Computed values

In1 N4 Sc2 Y1 (R-3m, rhombohedral) by r2SCAN -> theoretical smallest direct gap 1.960 eV
Cd1 Se7 Zn6 (R3m, rhombohedral) by HSE06 -> theoretical smallest direct gap 1.954 eV
Cd2 Hg2 S5 Zn1 (R3m, rhombohedral), (0001)-plane biaxial strain: +0.75% by HSE06 -> theoretical smallest direct gap 1.161 eV, total energy per atom referenced to zero strain 0.882 meV/atom, ⟨σ∥⟩ (tension positive) 0.766 GPa
Mg4 Se3 Te1 (Pm-3m, cubic), (111)-plane biaxial strain: +2% by r2SCAN -> theoretical smallest direct gap 1.617 eV
AlB2N3 (Imm2) by HSE06 -> theoretical smallest direct gap 4.824 eV
Cs1 O2 Sb1 (C2/c, monoclinic) by PBEsol -> theoretical smallest direct gap 2.399 eV
ZrIrSb (F-43m), -3.6% biaxial strain in the (001) plane by HSE06 -> theoretical smallest direct gap 2.522 eV; vs experimental value: unstrained ZrIrSb (F-43m): smallest direct gap 1.9 eV (powder, diffuse reflectance)
2H delafossite YCuO2, [0001] axis strained by +1.6%, remaining dimensions unchanged by HSE06 -> theoretical smallest direct gap 4.111 eV, total energy per atom referenced to zero strain 3.413 meV/atom, uniaxial stress (+ tensile, − compressive) 4.412 GPa
ScInO3 (P63/mmc) by HSE06 -> theoretical smallest direct gap 3.945 eV
Ba2NH (R3m) by PBEsol+D3 -> theoretical smallest direct gap 1.428 eV
Ga2 In3 P2 Sb3 (C2, monoclinic) by PBEsol+D3(BJ) (remark: doubtful: the gap is so narrow that the bands may be crossed or inverted) -> theoretical smallest direct gap 0.049 eV
F6 Sr1 Ti1 (Fm-3m, cubic), lattice fixed to that of SrSnF6 by HSE12 -> theoretical smallest direct gap 7.671 eV